Calculated properties

## α-PbO2-type SnO2 in No. 60
PBE+D3(BJ) results
calculated bandgap: 1.31 eV
measured: SnO2 (Pbcn): band gap = 3.74 eV (film, optical transmission)

## MoSeTe in No. 164
PBE+D2 results
calculated bandgap: 0.39 eV

## ordered Zn0.5Cd0.5F2 in No. 65
HSE06@PBE results
calculated bandgap: 5.29 eV

## NaCuCl2 in P3m1, (11-20) surface, 8.1 Å film
HSE06 results
calculated bandgap: 3.75 eV

## CdS, film with its surfaces parallel to the (11-20) planes, thickness ≈ 8 Å
PBEsol results
calculated bandgap: 1.85 eV

## powellite (CaMoO4), (001) slab, film thickness 8.7 Å
MS2 results
calculated bandgap: 3.49 eV
measured: bulk CaMoO4 (tetragonal scheelite, I41/a): band gap = 3.79 eV (powder, UV-vis diffuse reflectance)

## SnSiO4 in Cmmm, (010) surface, 9.8 Å film
PBEsol+D3 results
calculated bandgap: 1.22 eV

## zinc-blende Si0.5Ge0.5, (110) slab, 11.8-Å-thick slab passivated with hydrogen
HSE06@PBE results
calculated bandgap: 1.57 eV
measured: Si0.5Ge0.5 (alloy, amorphous): optical gap = 1.45 eV (film, hydrogenated a-Si,Ge:H, about 50 at.% Ge, glow discharge, Tauc plot)